With PBEsol, we obtain for spinel Mg₂GeO₄ (remark: without LO-TO splitting) a highest optical phonon frequency at Γ of 745 cm-1. Experimentally, it has a highest zone-centre phonon of 777 cm⁻¹ (powder, Raman).